WO2 (P21/c): theory against experiment

Volume. Calculations give 11.98 Å³/atom with r²SCAN+U, 9.936 Å³/atom with r2SCAN meta-GGA, 10.19 Å³/atom with DFT (PBE), 9.835 Å³/atom with PET-MAD-S 1.6 (machine-learned potential), 9.921 Å³/atom with DFT (PBEsol), 9.678 Å³/atom with DFT-LDA, 9.949 Å³/atom with vdW-DF-C09 and 9.881 Å³/atom with PET-OMAD-S (machine-learned potential). Measurements give 11.09 Å³/atom (diffraction).

Formation energy. Calculations give -1.926 eV/atom with vdW-DF-C09, -1.836 eV/atom with r²SCAN+U, -1.794 eV/atom with r2SCAN meta-GGA, -1.596 eV/atom with DFT (PBE) and -1.724 eV/atom with DFT (PBEsol). Measurements give -560.3 kJ/mol, or -1.936 eV/atom (formation enthalpy, 298 K), -570 kJ/mol, or -1.97 eV/atom (formation enthalpy, 298 K) and -590 kJ/mol, or -2.04 eV/atom (formation enthalpy, monoclinic).

Density. Calculations give 11.91 g/cm³ with r2SCAN meta-GGA, 9.97 g/cm³ with r²SCAN+U, 11.73 g/cm³ with DFT (PBE) and 12.04 g/cm³ with DFT (PBEsol). In the lab it is 10.82 g/cm³ (MoO2 type, monoclinic, X-ray), 10.8 g/cm³, 11.05 g/cm³ and 11 g/cm³.